Computed values

When Y2SbO2 in I4/mmm is calculated with r²SCAN+rVV10, the volume is 19 Å3/atom. We ran r²SCAN+rVV10 on trigonal dititanium carbide in R-3m, #166 and found that its volume is 13 Å3/atom. We ran r²SCAN+rVV10 on Ba4OBr3Cl3 in P6_3mc, #186 and found that its volume is 31 Å3/atom. Measurements on Au2O3 (Fdd2) find a volume of 12.95 Å³/atom (diffraction). When gold sesquioxide (Au2O3) in Fdd2, #43 is calculated with r²SCAN+rVV10, the volume is 13 Å3/atom. We ran r²SCAN+rVV10 on LiMgRh in F-43m, #216 and found that its volume is 18 Å3/atom. We ran DFT-r2SCAN on TaNb2Sn in P4_2/mmc, #131 and found that its volume is 19 Å3/atom. When Be3Al3C3N in R-3m, #166 is calculated with DFT-r2SCAN, the volume is 9 Å3/atom. When BaAl2TeI6 in P1 is calculated with r²SCAN+rVV10, the volume is 42 Å3/atom.